YPt2Si2 (P4/nmm): theory against experiment

Band gap
- measured: 0 eV (a metal, no gap)
- calculated, SCAN: 0.00 eV
- calculated, WC: 0.00 eV
- calculated, r2SCAN+rVV10: 0.00 eV
- calculated, DFT (PBEsol): 0.00 eV
- calculated, rev-vdW-DF2: 0.00 eV
- calculated, DFT-LDA: 0.00 eV
- calculated, DFT (PBE): 0.00 eV
- calculated, r2SCAN meta-GGA: 0.00 eV